Q: What does PBE0 give for Ba2TiSnO6 [Fm-3m, #225] (at 6 GPa)?
A: The theoretical band gap is 5.5 eV.

Q: What does revPBE+D3 give for Cd3HgSTe3 [Ima2, #46]?
A: The theoretical band gap is 0.5 eV.

Task: estimate the GW (G0W0@PBE) result for Ga2AlBN4 [Pm, #6] (-3% biaxial strain in the (001) plane, other dimensions held).
Answer: theoretical band gap 3.6 eV

Task: estimate the WC result for a sheet of WVS4 (+1.5% biaxial strain in its plane).
Answer: theoretical band gap 0.0 eV

Q: What does PBE0@PBE give for α-silicon nitride (+0.8% uniaxial strain along [11-20])?
A: The theoretical band gap is 6.7 eV.
When unstrained Si3N4 (P31c) is measured, the optical gap is 5.6 eV (powder, diffuse reflectance edge).

Q: What does DFT (PBEsol) give for CoAg3Cu2Sn6 [P-3m1, #164] (+3% uniaxial strain along [11-20])?
A: The theoretical band gap is 0.0 eV.

Task: estimate the DFT (r2SCAN) result for Ba4Ti3O10 [Cmce].
Answer: theoretical band gap 2.3 eV

Task: estimate the PBEsol+U result for PbAl2TiO6 [I-42m, #121].
Answer: theoretical band gap 1.0 eV

Task: estimate the MS2 result for HfZr2Nb2N5 [I4mm] (at 10 GPa).
Answer: theoretical band gap 0.0 eV

Q: What does WC give for a sheet of stannous oxide (+1% uniaxial strain along a shortest lattice vector)?
A: The theoretical band gap is 3.0 eV.

Task: estimate the DFT (PBE) result for Sn3Si [P3m1] (-3% biaxial strain in the (0001) plane).
Answer: theoretical band gap 0.0 eV

Q: What does hybrid DFT (HSE06) give for Sr2TiSnO6 [Pmm2]?
A: The theoretical band gap is 3.8 eV.